Cd3Hg5O8 [P1], at 4 GPa by r2SCAN+D3(BJ) => effective mass of electrons 1.60 m_0
CuO2F [C222_1] by DFT-PBEsol (remark: doubtful) => unit cell dimension a 5.727 Å
ZnGaNO [Pca2_1], -1.5% uniaxial strain along [100] by DFT-r2SCAN => effective mass of electrons 0.19 m_0
Mg3ZnO4 [Pmmm], +2% biaxial strain in the (100) plane by DFT-PBEsol => ε(0) 14.5
CO2 [P4_2/mnm] by DFT (LDA) => lowest q = 0 optical phonon frequency ν_opt (minus sign if imaginary) 119.3 cm⁻¹
Nb4WSe10 [R3m], +3% biaxial strain in the (0001) plane by SG4 => DOS within ~0.4 eV of EF 0.629 states/eV per atom
Cs2NpCl6 [Fm-3m] by MS-PBEl => formation energy from the elements -1.91 eV/atom; vs experimental value: Cs2NpCl6 (P-3m1): formation enthalpy = -1976.2 kJ/mol (298.15 K)
C2N4O4S3 [C2/c], -3% biaxial strain in the (001) plane by DFT (LDA) => effective mass of electrons 2.98 m_0
RuCo4Si5 [Cmmm] by vdW-DF2 => DOS within ~0.2 eV of EF 0.571 states/eV per atom, spin polarization near EF -13.08 %, largest single-site spin moment (m_max) 0.506 Bohr magnetons
Ta8Si [I4/mmm] by MS-B86bl => formation energy from the elements -0.07 eV/atom
Pu3Ga [P4mm] by PET-OMat-S (machine-learned potential) => volume 20.9 Å³/atom
ZrTi3S8 [C2/m] by rVV10 => relative energy vs. R-3m ordering -0.238 meV per atom
C6H18Cl4P2Si [P21/c], at 2 GPa by PBEsol+D3 (remark: doubtful) => directionally averaged hole effective mass (harmonic mean) 3.517 m_0
filled beta-cristobalite-type CsTaN2 [Fd-3m] by DFT-r2SCAN (remark: doubtful) => directionally averaged hole effective mass (harmonic mean) 0.513 m_0
thortveitite-type In2Ge2O7 [C2/m], -2.4% biaxial strain in the (100) plane by DFT-HSE06 (remark: doubtful: two programs disagree under PBEsol) => average nearest-neighbor distance ⟨dNN⟩ 1.802 Å, shortest O–neighbor distance in the first coordination shell 1.719 Å, longest center-to-vertex distance in the O coordination polyhedron 1.741 Å
Cd3Hg2Se4Te [R3m] by DFT-PBEsol (remark: without LO-TO splitting) => ω_max(Γ) 191 cm⁻¹
Ir8Ni [I4/mmm], +2% biaxial strain in the (110) plane by DFT-r2SCAN (remark: doubtful: two programs disagree under PBEsol) => extinction coefficient κ (λ = 589 nm) 5.703, extinction coefficient κ (λ = 193 nm) 1.966
BaSrMg5Cu5 [Pmmm] by PET-OMat-S (machine-learned potential) => formation energy from the elements -0.07 eV/atom
SrTiH4 [R-3m] by MACE-MPA-0 (machine-learned potential) => volume 10.7 Å³/atom
YCo2Sb2 [I4/mmm] by DFT (LDA) => formation energy from the elements -0.44 eV/atom
Ag2MgCl2I2 [I4/mmm], at 1.5 GPa by DFT-r2SCAN => volume 26.4 Å³/atom
Al2GaP2As [I4mm], +1% biaxial strain in the (110) plane by MS-PBEl => volume 17.4 Å³/atom
PaAsSe [P4/nmm] by mBEEF (remark: doubtful) => volume 21.9 Å³/atom
epsilon-CoSi by DFT (LDA) => volume 10.4 Å³/atom
Ta3Co5 [Cmmm], at 4 GPa by SG4 => volume 12.6 Å³/atom
Nb2WSi3C6 [P3m1], +4.5% shear strain between [11-20] and [0001] by DFT-PBEsol => DOS within ~0.4 eV of EF 0.384 states/eV per atom, strain energy 3.630 meV per atom, shear stress τ 2.073 GPa
omega-Ti, +0.5% uniaxial strain along [0001] by HSE12s => volume 17.0 Å³/atom; vs experimental value: unstrained Ti (P63/mmc): volume = 17.64 Å³/atom (diffraction)
Hf3SiO8 [I-42m] by vdW-DF => volume 11.0 Å³/atom
MnRhAsO [Pmmn], spins up-up-down-down by DFT-HSE06 => total magnetic moment per atom 0.00 μB/atom
Mn5Fe [Cm] by DFT-PBEsol => volume 10.2 Å³/atom
Pb2OPo [P4/nmm] by DFT-PBEsol => volume 26.9 Å³/atom
La2AsSe [C2/c] by DFT-HSE06 (remark: doubtful: it includes the strain energy of another functional's geometry) => formation energy from the elements -2.07 eV/atom